First-principles data

Calculations on anti-NiAs-type niobium nitride (+1.2% biaxial strain in the (0001) plane) with DFT-r2SCAN yield a volume of 11 Å³ per atom. Experimentally, unstrained NbN (P63/mmc) has a volume of 10.55 Å³/atom (diffraction). With DFT-PBEsol, we obtain for GaAlSb$_{2}$ [P-4m2, No. 115] (at 2 GPa) a volume of 28 Å³ per atom. Calculations on GaAlP$_{2}$ [P-4m2, No. 115] (+1% biaxial strain in the (001) plane) with GFN1-xTB (tight binding) yield an energy relative to the unstrained cell of 1.400 meV/atom and a mean in-plane stress, positive in tension of 1.009 GPa. With DFT-PBEsol, we obtain for AgCuSn$_{2}$ [P-3m1, No. 164] a lattice constant a of 4.210 Å, a lattice constant c of 5.305 Å, a density of 8.339 g/cm³ and a mean distance to the nearest neighbour of 2.669 Å.